AgAlSeSO8 (space group Cm) was studied in r2SCAN, where its E_form equals -1.47 eV per atom. A Ca_i^{0} center in Ca2Ag5Zn2 (space group P4/mmm) (36-atom cell, from the pure elements) was studied in LDA (remark: doubtful: it includes the strain energy of another functional's geometry), where its E_f equals 0.03 eV. Nb3Mo9S6As2Se16 (space group P31m) (close pair) was studied in rVV10, where its density of states within about 0.4 eV of the Fermi energy equals 0.414 states/eV per atom and its defect–defect interaction energy (negative if attractive) equals -0.021 eV. Within HSE06, a Mo_Si center in CdI2-type silicon disulfide (1 in 9) is found to have a computed energy separation between the highest filled and lowest empty states of 0.969 eV, a total spin moment per cell of 2 μ_B and a largest local spin magnetic moment μ_spin of 1.424 μ_B. TiRh2Sn (space group I4/mmm) was studied in r2SCAN, where its a-axis lattice constant equals 4.121 Å, its cell parameter along the c axis equals 7.308 Å, its mass per unit volume equals 9.964 g/cm3, its average distance from each atom to its closest neighbor equals 2.754 Å and its shortest interatomic contact equals 2.754 Å. A Re_W center in D019 WCo3 (1 in 6) was studied in r2SCAN, where its density of states within about 0.4 eV of the Fermi energy equals 0.626 states/eV per atom, its spin polarisation in the vicinity of the Fermi level equals 3.70 %, its total spin moment per cell equals 11.48 μ_B and its largest local spin magnetic moment μ_spin equals 0.815 μ_B. ordered GaSe0.75S0.25 (space group Cm) was studied in r²SCAN+D3(BJ), where its mean layer spacing equals 7.957 Å. A Hf_Ca center in CaPt4Si2 (space group P42/mnm) (1 in 4) was studied in SCAN (remark: doubtful: it includes the strain energy of another functional's geometry), where its substitutional energy equals 0.77 eV. the (110) Rh3NiGa2 surface (space group P4/mmm) (8.4 Å film) was studied in r2SCAN, where its average distance from each atom to its closest neighbor equals 2.520 Å, its vertical distance between the film's topmost and bottommost nuclei equals 6.638 Å and its shortest interatomic contact equals 2.475 Å. Within EV93, a Fe_Ge center in Cu2CdGeSe2Te2 (space group C2) (1 in 4) is found to have a computed energy separation between the highest filled and lowest empty states of 0.000 eV. Within HSE06, a neutral N vacancy (site 4 of 6) in Ga2AlN3 (space group Pm) (48-atom cell) is found to have a computed largest eigenvalue gap in the neighborhood of the Fermi level of 2.387 eV, a computed energy separation between the highest filled and lowest empty states of 0.637 eV, a total spin moment per cell of 1 μ_B and a largest local spin magnetic moment μ_spin of 0.098 μ_B. In experiments on Ga2AlN3 (alloy, P63mc), the band gap is 4.09 eV (film, photoluminescence peak). the (11-20) CsLaTe2 surface (space group R3m) (11.7 Å film) was studied in SG4, where its ionization energy equals 3.95 eV. Within OFR2, CrAl (space group Pnma) is found to have a computed energy separation between the highest filled and lowest empty states of 0.000 eV. Within HSE12, the (110) Nb4Mo surface (space group I4/m) (5.1 Å film) (remark: doubtful: it includes the strain energy of another functional's geometry) is found to have an E_surf of 2.76 J m-2. Within PET-OMat-S (machine-learned potential), a Pt_Ni center in SrVNiAs2 (space group I-4m2) (1 in 5) is found to have a substitutional energy of -0.24 eV. The (100) surface of IrCo7Ni2 (space group C2/m) (18.7 Å film) was studied in HSE06 (remark: doubtful: it includes the strain energy of another functional's geometry), where its E_surf equals 2.05 J m-2. Within vdW-DF-cx, the (110) BaLa3 surface (space group P4/mmm) (10.5 Å film) is found to have a WF of 1.37 eV. BaIr2BP (space group I4mm) was studied in HSE06, where its density of states within about 0.4 eV of the Fermi energy equals 0.195 states/eV per atom. An As_In^{0} center (next to 1 As and 3 P) in In2GaP2As (space group Cm) (36-atom cell, from the pure elements) was studied in r²SCAN+D3(BJ)-ATM, where its E_f equals 2.32 eV. A H_i^{0} center in RbAgSiF6 (space group P312) (27-atom cell) was studied in PBEsol, where its total spin moment per cell equals 1 μ_B and its largest local spin magnetic moment μ_spin equals 0.147 μ_B. the (110) Rb2LaOsO6 surface (space group Fm-3m) (12.1 Å film) was studied in r2SCAN, where its average distance from each atom to its closest neighbor equals 2.120 Å, its vertical distance between the film's topmost and bottommost nuclei equals 11.44 Å and its shortest interatomic contact equals 1.764 Å. Os substituting for Fe in ScFeSi (space group P4/nmm) (1 in 8) was studied in r2SCAN, where its density of states within about 0.4 eV of the Fermi energy equals 0.676 states/eV per atom. Within HSE03, ordered Hf0.5Zr0.5V2 (space group F-43m) is found to have a density of states within about 0.4 eV of the Fermi energy of 1.687 states/eV per atom. the (100) PtNi2Cu5 surface (space group I4/mmm) (7.2 Å film) was studied in HSE06, where its density of states within about 0.2 eV of the Fermi energy equals 0.326 states/eV per atom. Within r²SCAN+rVV10, Na substituting for Bi in rhombohedral Bi2Se3 (space group R-3m) (1 in 14) is found to have a substitutional energy of 0.17 eV. Within r2SCAN, the (100) In3P2As surface (space group Pmn21) (8.4 Å film) is found to have an E_surf of 0.65 J m-2. Ba3SrSe3Te (space group Pmmm) was studied in PBEsol, where its Debye characteristic temperature from elastic data equals 211.5 K. Within r2SCAN, the (110) surface of Mn2ZnGa (space group Fm-3m) (4.1 Å film) is found to have an average distance from each atom to its closest neighbor of 2.654 Å, a vertical distance between the film's topmost and bottommost nuclei of 2.574 Å and a shortest interatomic contact of 2.654 Å. A (100)-oriented surface of PuOBr (plutonium oxybromide) (space group P4/nmm) (4.0 Å film) was studied in PBEsol+U, where its electron affinity χ equals 3.39 eV. Within rVV10, a Te_I center (site 3 of 4) in I (iodine) (space group C2) (1 in 24) is found to have a substitutional energy of 0.65 eV. Ga2AlAsTe3 (space group Cm) was studied in HSE06, where its a-axis lattice constant equals 13.75 Å, its cell length b equals 4.122 Å, its cell parameter along the c axis equals 7.208 Å, its mass per unit volume equals 5.134 g/cm3, its average distance from each atom to its closest neighbor equals 2.542 Å and its β angle of the conventional unit cell equals 98.85 deg. A15 Nb3Pt (space group Pm-3n) was studied in PET-OMAD-S (machine-learned potential), where its E_form equals -0.43 eV per atom.